In experiments on CsCl (Pm-3m), the band gap is 8.3 eV. At the HSE06 hybrid DFT level, caesium chloride (Amm2) shows a theoretical direct band gap of 6.26 eV.
According to PBEsol+DMFT at 600 K, paramagnetic, MnTiBr4 (P-3m1) (double counting: following, kelvin: 600) has a theoretical energy gap of the paramagnetic state from dynamical mean-field theory of 1.2 eV, a largest persistent on-site moment along one axis in the paramagnetic DMFT solution of 4.9 μ_B and a largest DMFT instantaneous on-site magnetic moment (z component) of 4.88 μ_B.
According to DFT (PBE), LiTlSe2 (I-42d) has a crystallographic density Dx of 5.44 g/cm³, a formation energy ΔEcp relative to the most competing phases of -2 meV atom⁻¹ and a crystal binding energy relative to isolated atoms of 2.84 eV per atom.
At the r2SCAN meta-GGA level, Li2BaMn2As3 (Cmc2_1) shows a net spin moment of 1.1 μB/atom.
At the r2SCAN meta-GGA level, Al2Cr2S5 (R-3m) shows a volume per atom of 20 Å3/atom.
According to r2SCAN meta-GGA, Rb2AgCuF6 (I4/mmm) has a ΔEf of -2.3 eV per atom.
According to r2SCAN meta-GGA, Lu2MgGe2 (P4/mbm) has a ΔEf of -0.8 eV per atom.
According to r2SCAN+U, MgFe4MoO8 (P-1) has a maximum local moment m_max of 3.74 μ_B, a saturation magnetisation μ_0M_s of 0.00 T and a lowest energy among non-FM spin configurations, referenced to FM of -158.5 meV per magnetic atom.
According to r2SCAN meta-GGA, NbFe4Si2 (P4_2/mnm) has a crystallographic density Dx of 6.93 g/cm³, a formation energy ΔEcp relative to the most competing phases of 111 meV atom⁻¹, a crystal binding energy relative to isolated atoms of 5.16 eV per atom and a DOS at the Fermi level of 0.70 per eV per atom.
At the r2SCAN+U level, NaMnF3 (R3m) shows a theoretical direct band gap of 3.48 eV.
At the r2SCAN+rVV10 level, NaGd4As3S2 (R-3m) (remark: the magnetic order is undecided) shows a net spin moment of 1.4 μB/atom.
At the PBEsol+DMFT at 600 K with a fixed double counting, paramagnetic level, BaYCo4P4 (P4/mmm) shows a band gap of the paramagnetic state from DMFT of 0.0 eV, an effective mass enhancement from dynamical mean-field theory of 1.5, a linear specific-heat coefficient γ (DMFT, per f.u.) of 48.6 mJ/(mol K²), a largest DMFT instantaneous on-site magnetic moment (z component) of 1.40 μ_B and a largest persistent on-site moment along one axis in the paramagnetic DMFT solution of 0.3 μ_B.
At the HSE06 hybrid DFT level, RaCu2SnTe4 (I222) shows a theoretical direct band gap of 0.74 eV.
At the r2SCAN meta-GGA level, HfTaCo4 (P4/mmm) (no spin) shows a ΔEf of 0.2 eV per atom.
According to r2SCAN meta-GGA, RbKO (Pnma) has an ε_elec from r2SCAN of 3.19.
At the HSE06 hybrid DFT level, RbNaPtAs2 (Cmme) shows a theoretical direct band gap of 1.74 eV.